Computed values

Calculations on zinc-blende CdS (F-43m) (-2% uniaxial strain along [001]) with DFT-PBEsol yield a volume of 25 Å³ per atom. Experimentally, unstrained CdS (F-43m) has a volume of 24.81 Å³/atom (diffraction).
Calculations on tetragonal calcium copper phosphide (CaCu$_2$P$_2$) (I4/mmm) with DFT-PBEsol yield a resistivity times mean free path, ρλ (along c) of 17.20 10⁻¹⁶ Ω m².
Calculations on body-centered tetragonal indium metal with PBE+D3(BJ) yield an elastic constant C44 of 7.99 GPa. When In (I4/mmm) is measured, the C44 is 6.55 GPa (single crystal, 293 K).
Calculations on monoclinic scandium gallium aluminum antimonide (Sc$_2$GaAl$_2$Sb$_5$) (Cm) (Cm atomic arrangement with 50% mixed pairs) with DFT-PBEsol yield a mean electron mass of 0.70 electron masses.